Computed values

Within SevenNet-0 (machine-learned potential), Pb4SSe2Te [Cmmm] is found to have a lowest optical-branch frequency at the BZ center (negative for an imaginary mode) of 31.12 cm⁻¹. scheelite-type erbium orthovanadate was studied in PBEsol+SOC, where its highest spin moment of any atom equals 2.735 μ_B and its max. abs. orbital moment on a single atom equals 3.298 μ_B. As measured, CdP2 (P43212) has a highest zone-centre phonon of 465.7 cm⁻¹ (single crystal, infrared reflectance). Within DFT (r2SCAN), cadmium diphosphide [Pna2₁] (remark: without LO-TO splitting) is found to have a highest optical phonon frequency at Γ of 464 cm⁻¹. L12 Au₃Cu ((110) in-plane biaxial strain of -2%) was studied in DFT (r2SCAN), where its total energy per atom referenced to zero strain equals 6.138 meV atom⁻¹ and its mean in-plane stress σ∥ (positive = tensile) equals -2.698 GPa. Within DFT (r2SCAN), AuAlSe₂O₈ [C2/m] is found to have an ε(0) of 5.7. Within DFT (r2SCAN), Y₂Rh₄GaB₃C₂ [Amm2] is found to have a mean nearest-neighbor distance dNN(Ga) of 1.854 Å. Within hybrid DFT (HSE06), ordered Hf₁.₅Zr₀.₅Sb [C2/m] is found to have a DOS near EF (about ±0.4 eV) of 0.479 states/eV per atom and a mixing energy relative to Zr₂Sb and Hf₂Sb in the I4/mmm structure of 7.049 meV atom⁻¹. Within DFT (r2SCAN), MgIn2Se4 [I-4] is found to have a volume of 28.9 Å3/atom. Within DFT (LDA), CaIrGaZn [R3m] is found to have a DOS near EF (about ±0.2 eV) of 0.549 states/eV per atom and a mean Fermi velocity ⟨vF⟩ of 4.708 10⁵ m/s. Pb₃CdS₄ [Pmmm] was studied in GAM, where its shear modulus (VRH average) equals 24.92 GPa, its VRH-averaged elastic modulus E equals 63.81 GPa, its ν_VRH equals 0.280, its polycrystalline P-wave velocity equals 3.513 km/s, its transverse wave speed cT in a polycrystalline solid equals 1.942 km/s and its elastic Debye temperature θD equals 214.5 K. Ag₂MgGeSe₂Te₂ [C2] (using the Ag₂CdGeSe₂Te₂ cell parameters) was studied in GW (G0W0 from r2SCAN), where its calculated energy gap equals 1.02 eV. lanthanum orthoantimonate [Cmmm] was studied in DFT-PBEsol, where its bulk modulus equals 149 GPa.